Calculated properties

When tetragonal SiS2 [I-42d] (+2.4% [110]/[001] shear strain) is calculated with PBEsol, the calculated bandgap is 2.90 eV.
We ran HSE06 on beta-MoSi2 [P6_222] (+3% [0001] uniaxial strain, lateral dimensions fixed) and found that its calculated bandgap is 0.63 eV.
We ran HSE06+D3 on O [P4_2/mnm] (under 1.5 GPa pressure) and found that its calculated bandgap is 3.53 eV.
We ran DSH on Cd2Zn2STe3 [R3m] and found that its calculated bandgap is 1.31 eV.
When Ga3PAsSb [P3m1] (+2% uniaxial strain along [0001]) is calculated with HSE06, the calculated bandgap is 0.22 eV.
When chalcopyrite CuGaTe2 (ε_[100] = -1.5%, uniaxial) is calculated with LDA, the calculated bandgap is 0.38 eV. In the lab, unstrained CuGaTe2 (chalcopyrite, I-42d) shows a band gap of 1.23 eV.
We ran PBEsol on CsRb2MnO4 [I-42m] (under 1.5 GPa pressure) and found that its calculated bandgap is 1.22 eV.
We ran mBJ on orthorhombic MgSiN2 (ε_[001] = -0.8%, uniaxial) and found that its calculated bandgap is 5.59 eV. In experiments on unstrained MgSiN2 (wurtzite-type superstructure, orthorhombic, Pna21), the band gap is 5.6 eV (powder, X-ray absorption and emission spectroscopy).
When Zr2CoNi3Ge3 [Amm2] (under biaxial strain of +2% in the (001) plane) is calculated with HSE06, the calculated bandgap is 0.00 eV.
When LaPbO2Br [I4mm] is calculated with HSE06, the calculated bandgap is 3.93 eV.
We ran r²SCAN on TiMoTaO6 [P-31c] and found that its calculated bandgap is 0.59 eV.
When LiS [P6_3/mmc] (under biaxial strain of +3% in the (0001) plane) is calculated with HSE06, the calculated bandgap is 2.44 eV.
We ran LDA on AgCu2O4 [Imma] and found that its calculated bandgap is 0.00 eV.
We ran HISS+SOC on C12H12N2Te2 [P-1] (under 3 GPa pressure) and found that its calculated bandgap is 2.20 eV.
When Ag13In3 [Amm2] (ε_[100] = -1%, uniaxial) is calculated with r2SCAN+SOC, the calculated bandgap is 0.00 eV.
When AgC2N3 [Cmcm] is calculated with DD-r2SCANH, the calculated bandgap is 5.08 eV.